Computed values

compound & symmetry & system & theory & remark & result & lab value \\
\hline
orthorhombic Si₂CN₄ & Aea2, No. 41 & - & r2SCAN with HSE06 band edges & only lower bounds & n-type Fermi-level limit below the conduction band edge 0.85 eV & - \\
pyrite-type ruthenium diselenide (100) surface & - & terminated by Se over Ru & r2SCAN & - & outward relaxation of surface Se atoms relative to the slab center -0.03 angstrom & - \\
cubic BeZn₃Se₄ & P4̄3m, No. 215 & Se antisite on the Zn site & HSE06 & further charges may be stable & (+2/+1) CTL above the VBM 0.23 eV; (+2/+1) CTL below the CBM 2.76 eV; (+1/0) CTL above the VBM 0.64 eV; (+1/0) CTL below the CBM 2.35 eV; (0/-2) CTL above the VBM 1.94 eV; (0/-2) CTL below the CBM 1.05 eV & - \\
V9O17 & P-1 & - & r2SCAN & - & V/N 9.9 Å^3/atom & volume 9.96 Å³/atom (diffraction) \\
WOF3 & P212121 & (001) surface, ending in half a plane of F over W, OF, OF, W, 4 F and W & r2SCAN+U & - & outward relaxation of surface F atoms relative to the slab center 0.14 angstrom & - \\
Sr2Al2O5 & Ima2 & O vacancy, site 8c at 0.01 0.75 0.25 & r2SCAN with HSE06 band edges & further charges may be stable & luminescence band width at 300 K for capture of a hole by the defect with charge +1 0.74 eV & - \\
rhombohedral potassium hexafluoroiridate(V) & R3̄, No. 148 & (011̄2) facet, terminated by F over F & r2SCAN & - & sphere-integrated magnetisation of the outermost iridium atoms 0.88 Bohr magnetons & - \\
tetragonal Ir₃FeHf₄ & I4/mmm, No. 139 & - & r2SCAN & - & site-resolved magnetic moment (Hf) -0.08 Bohr magnetons; site-resolved magnetic moment (Fe) 2.04 Bohr magnetons & - \\
orthorhombic Sc₅SbS₄ & Immm, No. 71 & - & r2SCAN & - & formation energy per atom -1.84 eV per atom & - \\
rhombohedral lanthanum oxyfluoride & R3̄m, No. 166 & vanadium substituting for La & HSE06 & - & (-1/-2) CTL above the VBM 4.97 eV; (-1/-2) CTL below the CBM 0.88 eV; (-2/-3) CTL above the VBM 5.60 eV; (-2/-3) CTL below the CBM 0.25 eV & - \\
monoclinic zirconia & - & Ga substituting for Zr adjacent to Cl substituting for O & HSE06 & the host may rearrange around Cl_O–Ga_Zr(+4); the host may rearrange around Cl_O(+3); the host may rearrange around Ga_Zr(+1) & pair binding energy (Cl_O••• + Ga_Zr• → (Cl_O-Ga_Zr)••••, positive if bound) 2.20 eV & - \\
monoclinic BiAsN (001) surface & Cm, No. 8 & terminated by N over N, from the bulk band edges & r2SCAN+rVV10 & - & ionization potential 3.81 eV & - \\